First-principles data

| formula | space group | measured | method | result |
|---|---|---|---|---|
| magnesium aluminate spinel | - | - | DD-r²SCANH | calculated VBM–CBM gap 9.29 eV |
| LiRuO2 | Pnnm | - | r2SCAN meta-GGA | shear modulus G 116 GPa; elastic modulus 295 GPa |
| V2InC | P63/mmc | - | r2SCAN meta-GGA | √⟨v_F²⟩ 3.37 10⁵ m/s; ω_p,a 3.92 eV; ω_p (E ∥ b) 3.92 eV; ω_p,c 2.96 eV |
| Ca3Ir4Si4 | I-43m | volume 18.55 Å³/atom (diffraction) | r2SCAN meta-GGA | average volume per atom 18.6 Å3/atom |
| Sc2Ti2O7 | C2/m | - | Boltzmann equation in r²SCAN | off-diagonal share of κ_lat at 300 K with the r2SCAN meta-GGA 8.29 %; anisotropy factor κ_lat(max)/κ_lat(min) at T = 300 K from the BTE with the r2SCAN meta-GGA 1.20; smallest eigenvalue of the κ_L tensor at 300 K (r2SCAN-BTE) 6.34 W/mK; mode-averaged phonon linewidth normalized by frequency at 300 K with the r2SCAN meta-GGA 2.9 %; average lattice thermal conductivity at 300 K from the Boltzmann transport equation with r2SCAN 6.77 W/mK |
| YSb3Te6 | P21/m | - | r²SCAN+D4 | shear modulus G 11 GPa; elastic modulus 30 GPa |
| Ag2CdZn3Ga2Se8 | P1 | - | r2SCAN meta-GGA | shear modulus G 21 GPa; elastic modulus 58 GPa |
| HfTi2N3 | Immm | - | r2SCAN meta-GGA | E_f -1.90 eV/atom |
| ZrNb2C3 | Immm | - | r²SCAN, from the Fermi surface | average plasma frequency 6.10 eV |
| double perovskite Ca2FeIrO6(100) surface | - | - | r2SCAN meta-GGA | surface energy γ 1.40 J/m^2 |
| Ho4Mn3RuSi4 | Pm | - | r2SCAN meta-GGA | average volume per atom 18.6 Å3/atom |
| K2HgSnTe4 | I-42m | - | HSEsol | average volume per atom 33.5 Å3/atom |